First-principles data

Calculations on rhombohedral Mg₂CdZn₂S₅ (R3m) with rSCAN (remark: doubtful: it includes the strain energy of another functional's geometry) yield a formation energy from the elements of -1.19 eV/atom.
With DFT-LDA, we obtain for tetragonal CdSn₃O₄ (P4mm) a volume per atom of 16.1 Å³ per atom.
With DFT (PBE), we obtain for RuTiS4 (Cmmm) a mean density of states in a window of roughly ±0.2 eV centred on EF of 0.616 states/eV per atom.
With GW (G0W0@PBE), we obtain for rhombohedral KBiTe₂ (R-3m) ((0001)-plane biaxial strain: +1.6%) a calculated band-gap energy of 1.51 eV.
Calculations on trigonal HfMoS₂Te₂ (P3m1) ((0001)-plane biaxial strain: -1.6%) with rev-vdW-DF2 yield a mean density of states in a window of roughly ±0.2 eV centred on EF of 0.440 states/eV per atom, a total energy per atom referenced to zero strain of 5.570 meV per atom and a mean biaxial stress (tension positive) of -2.134 GPa.
With PBE+D4, we obtain for monoclinic MgZnAs₂O₇ (C2/m) (C2 ordering, 67% unlike pairs) (remark: doubtful: the cells may differ in a second way, such as a distortion that only some of them made, so their differences needn't come from the stated change) a calculated band-gap energy of 2.41 eV.
Calculations on nitratine (NaNO3) (R-3c) (+1.5% shear strain between [0001] and [11-20]) with DFT (PBEsol) (remark: doubtful) yield an average electron effective mass of 2.36 m₀.
Calculations on HfTiN2 (P4/mmm) (+2% biaxial strain in the (001) plane) with DFT (PBE) yield a calculated band-gap energy of 0.00 eV.
Calculations on orthorhombic ZrNiSi₂ (Pmn2₁) with SCAN yield a mean density of states in a window of roughly ±0.2 eV centred on EF of 0.278 states/eV per atom.
Calculations on trirutile lithium hexafluorotitanate with PET-MAD-S 1.6 (machine-learned potential) yield a volume per atom of 10.5 Å³ per atom. In experiments on it, the volume is 10.64 Å³/atom (diffraction).
With HSE06@PBE, we obtain for rhombohedral Al₂PAs (R3m) (ε_[1-100] = -1.5%, uniaxial) a calculated band-gap energy of 1.88 eV.
With DFT (PBE), we obtain for rhombohedral La₂TeO₆ (lanthanum orthotellurate) (R-3) (remark: without LO-TO splitting) a highest Γ-point phonon frequency of 662 cm^-1.